Simulation summary

Calculations on ZrTiNi6 (Cmmm, no. 65) with HSE06 yield a V/N of 12 A^3/atom. Calculations on GeSi7 (Cm, no. 8) ((001) in-plane biaxial strain of -0.8%) with GFN1-xTB (tight binding) yield a V/N of 22 A^3/atom. With PBEsol, we obtain for HfNbSi4C6 (Cm, no. 8) a V/N of 12 A^3/atom. Calculations on Pt5Au (P4/mmm, no. 123) ((001) in-plane biaxial strain of +2.4%) with HSE06 yield a V/N of 16 A^3/atom. With PBEsol, we obtain for SrYAu2Ga2 (P-3m1) a V/N of 22 A^3/atom. Calculations on NbNiSn (F-43m, no. 216) (pressure: 1.5 GPa) with HSE06 yield a V/N of 17 A^3/atom. With PET-OMat-S (machine-learned potential), we obtain for BeHgZnS3 (Imm2) a V/N of 20 A^3/atom. Calculations on Ti2VCN2 (Imm2, no. 44) with PBEsol yield a V/N of 9 A^3/atom. With LDA, we obtain for Ta4V3 (P6/mmm, no. 191) a V/N of 15 A^3/atom. With HSEsol, we obtain for Ru5Ni (P-6m2) a V/N of 13 A^3/atom. Calculations on RbKSb2S4 (C2, no. 5) with HSE06 yield a V/N of 32 A^3/atom. Calculations on V2InC (P63/mmc, no. 194) with r²SCAN yield a V/N of 13 A^3/atom. With HSE06, we obtain for NbFeCoSi (F-43m, no. 216) a V/N of 12 A^3/atom. Calculations on CsNaPH (P3m1, no. 156) with PBEsol yield a V/N of 26 A^3/atom. Calculations on Ta2VCu (P42/mmc, no. 131) with BEEF-vdW yield a V/N of 16 A^3/atom. Calculations on HfFe4Pd (F-43m, no. 216) with WC yield a V/N of 13 A^3/atom. Calculations on Mg2CdPd3Zn2 (Immm, no. 71) with HSE06 yield a V/N of 16 A^3/atom. With OFR2, we obtain for Ba3OS2 (P-3m1, no. 164) a V/N of 28 A^3/atom. With HSE06, we obtain for Ta8AlGaGe2 (P422, no. 89) ((001) in-plane biaxial strain of -2.4%) a V/N of 16 A^3/atom. With SevenNet-0+D3(BJ) (machine-learned potential), we obtain for YHfSbO6 (P312) a V/N of 13 A^3/atom. With PET-MAD-S 1.6 (machine-learned potential), we obtain for cubic mercury difluoride a V/N of 14 A^3/atom. Measurements on HgF2 (Fm-3m) find a volume of 14.17 Å³/atom (diffraction). With MACE-MPA-0 (machine-learned potential), we obtain for Hf4SnPN2 (P-6m2, no. 187) a V/N of 16 A^3/atom. With PBEsol, we obtain for MgCdPt2In2 (P-4m2) a V/N of 21 A^3/atom. Calculations on PdAuZn (I4mm) (+0.75% biaxial strain in the (001) plane) with r²SCAN yield a V/N of 15 A^3/atom.